Formula, Symmetry, Case, Method, Remark, Maximum zone-center phonon frequency (no LO-TO splitting) [cm⁻¹], measured
TlVTe3, C222_1, -, MACE-MPA-0 (machine-learned potential), without LO-TO splitting, 208, -
La6AsP3Se2, C2, +2.4% biaxial strain in the (100) plane, r²SCAN, without LO-TO splitting, 250, -
BaAg2S2, I4/mmm, -, PBEsol, without LO-TO splitting, 267, -
MgPb2Se3, P-3m1, -, HSE06, without LO-TO splitting, 231, -
TaPt2, Immm, at 6 GPa, MACE-MPA-0 (machine-learned potential), without LO-TO splitting, 169, -
V2MoCr, Fm-3m, -0.75% uniaxial strain along [110], MACE-MPA-0 (machine-learned potential), without LO-TO splitting, 266, -
MgTl2Se4, R-3m, -, PET-OMAD-S+D3(BJ) (machine-learned potential), without LO-TO splitting, 258, -
AgCuCdSiTe4, I-4, -, PET-OMat-S (machine-learned potential), without LO-TO splitting, 331, -
PbAg2SiS3Se, P1, -, HISS, without LO-TO splitting, 526, -
In4As3Sb, R3m, -0.5% biaxial strain in the (0001) plane, PBEsol, without LO-TO splitting, 214, -
Mg2C3, C2/m, -, optPBE-vdW, without LO-TO splitting, 1674, -
RbPt2Se3, R-3m, -, PBEsol, without LO-TO splitting, 230, -
InGa2Al2N5, R3m, -, PBEsol, without LO-TO splitting, 775, -
CsCaP, P4/nmm, -1% biaxial strain in the (001) plane, PBEsol, without LO-TO splitting, 249, -
BaCa3S4, Cmmm, +4.5% shear strain between [001] and [100], PBEsol, without LO-TO splitting, 284, -
Ca2CuSnN, P4/mmm, -, MACE-MPA-0 (machine-learned potential), without LO-TO splitting, 682, -
Sc4PSb3, Cmmm, -, r²SCAN, without LO-TO splitting, 274, -
KB3S5, P1, -, r²SCAN, without LO-TO splitting, 967, -
Hf2SSe3, P-3m1, -, r²SCAN+rVV10, without LO-TO splitting, 292, -
α-quartz SiO2, -, -, PBEsol, without LO-TO splitting, 1140, "highest zone-centre phonon 1157 cm⁻¹ (1.5 K, infrared reflectivity fit)"
RhPb2, I4/mcm, -, PET-OMAD-S (machine-learned potential), without LO-TO splitting, 168, -
Sc2AgIn, Fm-3m, -, BEEF-vdW, without LO-TO splitting, 184, -
CdHg2In3Sb3S3, Cm, -, r²SCAN, without LO-TO splitting, 286, -
Ta2TiSi3C6, P3m1, -, PBEsol, without LO-TO splitting, 769, -
CaIr2SiGe, I4mm, "+2% biaxial strain in the (100) plane, other dimensions held", PET-OMat-S (machine-learned potential), without LO-TO splitting, 360, -
FeGe2, P42/mnm, -, HSE06, without LO-TO splitting, 375, -
Zn2HfO4, C2/m, +1% biaxial strain in the (010) plane, r²SCAN, without LO-TO splitting, 725, -
InGa2P2As, I-4m2, -, GFN1-xTB (tight binding), without LO-TO splitting, 337, -
Ag2CdSiS3Te, Cm, -, PET-MAD-S 1.6 (machine-learned potential), without LO-TO splitting, 487, -
MgHfIrZn, F-43m, on the lattice of MgTiIrZn, r²SCAN, without LO-TO splitting, 326, -
FeCdSn2SbAs3, Cm, -, PET-OMat-S (machine-learned potential), not the ground state; without LO-TO splitting, 253, -
Yb6NbO12, R-3, -, MACE-MPA-0 (machine-learned potential), without LO-TO splitting, 740, -